Computed values

When La2NiO2 (space group I4/mmm) is calculated with r2SCAN (remark: doubtful: the cell's symmetry or starting geometry may have kept it from a lower structure), the mean atomic volume is 17.0 A^3/atom.
When trigonal YAgTe₂ (space group P3̄m1) is calculated with B3PW91, the mean atomic volume is 29.1 A^3/atom.
When trigonal Ga₂AlAs₃ (space group P3m1) (+3.6% equibiaxial strain in (0001)) is calculated with PET-OMat-S (machine-learned potential), the mean atomic volume is 25.1 A^3/atom.
When monoclinic Sn₂Nb₂O₇ (space group C2/m) is calculated with SevenNet-l3i5 (machine-learned potential), the mean atomic volume is 14.4 A^3/atom.
We ran PBEsol on cubic ScIrNiIn (space group F4̄3m) and found that its mean atomic volume is 15.7 A^3/atom.
When monoclinic Pd₅Ge (space group C2/m) is calculated with PET-OMat-S (machine-learned potential), the mean atomic volume is 15.3 A^3/atom.
We ran MACE-MPA-0 (machine-learned potential) on α-Ta₂C and found that its mean atomic volume is 13.8 A^3/atom. In experiments on Ta2C (P-3m1), the volume is 13.77 Å³/atom (293 K, diffraction).
When hcp Mg (uniaxial strain ε = -1.2% along [112̄0]) is calculated with MS-B86bl, the mean atomic volume is 23.2 A^3/atom. Experiment gives unstrained Mg (P63/mmc) a volume of 23.24 Å³/atom (diffraction).